First-principles data

We ran SevenNet-l3i5 (machine-learned potential) on tetragonal PdRb2H4 (space group I4/mmm, #139) and found that its atomic volume is 22.1 Å³/atom. Experiment gives PdRb2H4 (P42/mnm) a volume of 20.60 Å³/atom (diffraction).
We ran HSE06 on orthorhombic Pd3Fe2Mn2 (space group Imm2, #44) and found that its calculated band-gap energy is 0.00 eV.
We ran HSE06 on the (10-10) facet of rhombohedral GaPd2La (space group R-3m, #166) (7.6 Å thin film) and found that its density of electronic states g(E) within roughly 0.2 eV on either side of the Fermi level is 0.509 states/eV per atom.
We ran PET-OMAD-S (machine-learned potential) on the (110) facet of tetragonal SnRh4Sc5 (space group P4/mmm, #123) (4.4 Å thin film) and found that its surface formation energy is 1.37 J m-2.
We ran SG4 on the (100) surface of LaRu2SiAs (space group I4mm) (12.6 Å film) and found that its work function is 3.93 eV.
We ran SG4 on the (110) facet of monoclinic OsRuTe4 (space group P2/m, #10) (6.4 Å thin film) and found that its calculated band-gap energy is 0.00 eV.
We ran MACE-MPA-0 (machine-learned potential) on GaAl2P2Sb (space group Cm) and found that its G_VRH is 37.27 GPa, its Young's modulus (Voigt–Reuss–Hill average) is 95.93 GPa, its Poisson's ratio from the Hill-averaged bulk and shear moduli is 0.287, its empirical Vickers hardness estimate is 5.627 GPa, its longitudinal wave speed cL in a polycrystal is 5.859 km/s and its transverse acoustic velocity vT in polycrystalline form is 3.202 km/s.
We ran HSE06 on the (11-20) facet of trigonal LiRbTeCl6 (space group P312, #149) (6.6 Å thin film) and found that its calculated Eg (direct) is 2.880 eV.